First-principles data

With SevenNet-l3i5 (machine-learned potential), we obtain for In$_4$Ga$_4$As$_6$SbP (space group Pm, monoclinic) a longitudinal sound speed in the polycrystalline material of 4.019 km/s, a S-wave velocity of the polycrystalline material of 2.188 km/s and a θ$_D$ from elastic constants of 242.0 K.

Calculations on O$_\text{i}$ (q = 0) in anti-ThCr2Si2-type La$_2$BiO$_2$ (25-atom cell, from the pure elements) with SCAN (remark: doubtful: it includes the strain energy of another functional's geometry) yield a defect formation energy of -2.49 eV.

Calculations on V$_\text{Ta}$ (q = 0) (site 3 of 3) in Ta$_3$NbS$_8$ (space group Pmm2, orthorhombic) (24-atom cell, from the pure elements) with MACE-MPA-0 (machine-learned potential) (remark: doubtful: it includes the strain energy of another functional's geometry) yield a defect formation energy of 5.16 eV.

With MACE-MPA-0 (machine-learned potential), we obtain for La$_2$AlGaO$_6$ (space group R$\bar{3}$, rhombohedral) a G$_{Hill}$ of 91.67 GPa, a Hill Young's modulus E$_H$ of 235.1 GPa, a largest normal-mode wavenumber at the simulation cell's Brillouin-zone center of 687.6 cm-1 and an enthalpy of mixing ΔH$_{mix}$ from the R$\bar{3}$c end members LaGaO$_3$ and LaAlO$_3$ of 3.048 meV/atom.

With DFT (PBE), we obtain for the (11$\bar{2}$0) CdSiN$_2$ surface (space group R3m, rhombohedral) (4.7 Å film) a calculated minimum vertical band gap of 0.948 eV.

With DFT-LDA, we obtain for Al$_3$As$_2$P (space group I$\bar{4}$m2, tetragonal) (remark: doubtful) a m$_e$* of 0.33 m_0.

Calculations on C$_\text{N}$ (site 6 of 6) in InGaN$_2$ (space group Cm, monoclinic) (1 in 18) with PET-OMat-S (machine-learned potential) yield an energy of substitution of 2.75 eV.

With AM05, we obtain for the (110) YScN$_2$ surface (space group P4/mmm, tetragonal) (11.7 Å film) (remark: doubtful: it includes the strain energy of another functional's geometry) a surface energy of 1.04 J/m2.

Calculations on the (10-10) surface of ZrN (space group P63/mmc) (5.5 Å film) with DFT (PBEsol) yield a surface energy of 2.28 J/m2.

With DFT (PBEsol), we obtain for a neutral Ni interstitial in Ti6Ni7Ga16 (space group Fm-3m) (29-atom cell, from the pure elements) a defect formation energy of -0.87 eV.

Calculations on the (100) surface of ZrTiO4 (space group Pmma) (3.9 Å film) with LDA+U yield an EA of 3.93 eV.

With DFT (PBE), we obtain for the (0001) beta-Sn$_3$N$_4$ surface (6.9 Å film) a calculated minimum vertical band gap of 0.254 eV. In experiments on bulk Sn3N4 (Fd-3m), the band gap is 1.6 eV (powder, soft X-ray absorption and emission spectroscopy).

Calculations on P substituting for Te (site 2 of 3) in Cd2Zn4S3Te3 (space group Cm) (1 in 9) with PET-OMAD-S (machine-learned potential) yield an energy of substitution of 0.68 eV.

Calculations on Ga2AlInAs3Sb (space group Pmm2) with PET-OMAD-S (machine-learned potential) yield an atomic volume of 25.4 Å^3/atom.

With DFT (PBE), we obtain for a neutral In vacancy (site 3 of 3) in ScIn3Al2N6 (space group P3m1) (36-atom cell, from the pure elements) (remark: doubtful: it includes the strain energy of another functional's geometry) a defect formation energy of 5.82 eV.

Calculations on Sc$_3$InGa$_2$N$_6$ (space group Cm, monoclinic) with r²SCAN0 yield a calculated widest DOS gap near the Fermi level E$_F$ of 3.601 eV and a calculated E$_{LUMO}$ − E$_{HOMO}$ of 3.601 eV.

Calculations on a freestanding sheet of β-ZrI$_2$ (2 layers) with rev-vdW-DF2 yield a calculated bandgap of 0.31 eV. In the lab, bulk ZrI2 (β (WTe2 type), Pmn21) shows a band gap of 0.1 eV (approximate, electrical).

With DFT (PBEsol), we obtain for the (11-20) surface of CdHgSe2 (space group P3m1) (6.5 Å film) an EA of 4.31 eV.

With rev-vdW-DF2, we obtain for S substituting for C (site 3 of 3) in Hf2CN (space group C2) (1 in 9) (remark: doubtful: it includes the strain energy of another functional's geometry) an energy of substitution of 0.76 eV.

Calculations on HfZrCN (space group P3m1, trigonal) with r2SCAN meta-GGA yield an average DOS within approximately ±0.4 eV of the Fermi level of 0.284 states/eV per atom.

Calculations on a freestanding sheet of orthorhombic MoO$_3$ (2 layers) with rev-vdW-DF2 yield an average nearest-neighbor distance of 1.769 angstrom, a thickness d from the bottommost to the topmost atom of 13.50 angstrom and an average spacing between neighboring layers of 7.196 angstrom.

With DFT (PBEsol), we obtain for the (111) surface of Rh2P (space group Fm-3m) (12.7 Å film) a vacuum work function of 4.70 eV.

Calculations on V$_\text{Ti}$ (q = 0) in B19 TiPt (32-atom cell, Ti-rich) with DFT (PBEsol) yield a defect formation energy of 2.49 eV.

Calculations on a (110)-oriented slab of CaAu$_2$Cd (about 7 Å thick) with DFT (PBEsol) yield a length of lattice vector a of 4.863 angstrom, a b lattice parameter of 6.877 angstrom, an average nearest-neighbor distance of 2.902 angstrom and a thickness d from the bottommost to the topmost atom of 5.204 angstrom.